Simulation summary

| Crystal | System | Theory | Electron affinity [eV] | measured |
|---|---|---|---|---|
| beta-indium(II) selenide | 2D sheet, 1 layer | PBE+D4 | 4.5 | InSe (layered, R3m): electron affinity = 4.45 eV (few layers) |